Computed values

crystal; space group; system; theory; remark; result; measured
MgO₃Zn₂; I4̄m2; -; DFT (PBEsol); -; lowest optical phonon frequency at Γ (imaginary shown as negative) 117.8 cm⁻¹; -
InS₆Sb₂Sc; -; 2D sheet; HSEsol; -; computed E_g^dir 1.959 eV; -
Mg₅O₆Zn; C2/m; +1.5% shear, axes [001] and [010]; DFT (PBE); -; m_e* 0.33 m_e; -
InSbSe₂Te; -; 2D sheet, +2% in-plane biaxial strain; HSE06@PBE; -; computed E_g^dir 0.752 eV; -
MoOsTa₂; Fm3̄m; under biaxial strain of +1.5% in the (001) plane; SevenNet-l3i5 (machine-learned potential); -; "strain energy per atom 3.819 meV atom⁻¹; mean biaxial stress (tension positive) 2.542 GPa"; -
GeSi; P6₃/mmc; -; optB86b-vdW; doubtful; ⟨v_F⟩ 10.93 10⁵ m/s; -
open-framework silicon (Si24); -; -; SCC-DFTB (tight binding); -; K_0 85 GPa; bulk modulus 91 GPa (powder, synchrotron X-ray diffraction in a diamond anvil cell)
S₄TeZn₅; I4̄m2; under biaxial strain of +1.5% in the (001) plane, other dimensions fixed; PET-OMAD-S (machine-learned potential); -; "strain energy per atom 4.337 meV atom⁻¹; mean biaxial stress (tension positive) 2.142 GPa"; -
N₆Nb₃Ta₂Zr; Cm; -; PET-MAD-S 1.6 (machine-learned potential); -; "Voigt–Reuss–Hill shear modulus 180.1 GPa; E_VRH 433.2 GPa"; -
CdHgTe₂; P3m1; -; PET-OMAD-S (machine-learned potential); -; average volume per atom 34.4 Å³ per atom; -
ideal beta-cristobalite germanium oxide; -; -; PET-MAD-S 1.6 (machine-learned potential); -; average volume per atom 20.6 Å³ per atom; GeO2 (P42/mnm): volume 9.26 Å³/atom (diffraction)
BaTiO3; Amm2; +3% uniaxial strain along [010], other dimensions held; DFT-LDA; -; computed E_g^dir 2.937 eV; unstrained BaTiO3 (P4mm): smallest direct gap 3.05 eV (298 K, optical absorption)
GaIn₃Sb₄; Pm; -; MACE-MPA-0+D3(BJ) (machine-learned potential); -; formation enthalpy -0.06 eV atom⁻¹; -
WSn2; P6422; -; r2SCAN meta-GGA; -; "elastic stiffness c33 271.2 GPa; elastic stiffness c44 70.86 GPa; Poisson's ratio (Hill) 0.275; longitudinal acoustic velocity (polycrystalline average) 4.560 km/s; aggregate shear-wave velocity V_S 2.541 km/s; Debye temperature from elastic constants 313.3 K"; -
CuO₂Zn; P3m1; -; SevenNet-0 (machine-learned potential); -; K_0 126 GPa; -
MgAg2In; Fm-3m; -; DFT (PBEsol); without LO-TO splitting; highest optical phonon frequency at Γ 207 cm⁻¹; -
Au3Ag2In2Sn2; Imm2; -1.5% biaxial strain in the (100) plane; SevenNet-0 (machine-learned potential); -; average volume per atom 23.9 Å³ per atom; -
AgScSe₂; R3m; -; DFT (PBE); -; average volume per atom 24.3 Å³ per atom; -
Al₃B₅N₈; Cm; uniaxial strain ∥ [100]: -1%; r2SCAN meta-GGA; -; "longest B bond length in the first coordination shell 1.693 angstrom; average Poisson strain 0.211 %"; -
MoSe2; -; sheet; RPBE; -; computed E_g^dir 1.343 eV; -
Cl₂K₅PS₄; Amm2; lattice fixed to that of Ag₅PS₄Cl₂; DFT (PBE); -; m_e* 0.92 m_e; -
SrZrO3; Pnma; -; HSE06@PBE; -; computed E_g^dir 5.746 eV; -
SrLaFeTiO6; F-43m; on the lattice of BaLaFeTiO6; r2SCAN meta-GGA; -; net magnetic moment μ 0.50 Bohr magnetons per atom; -
AsCa₂Cl; P3m1; -; DFT (PBEsol); -; average volume per atom 29.1 Å³ per atom; -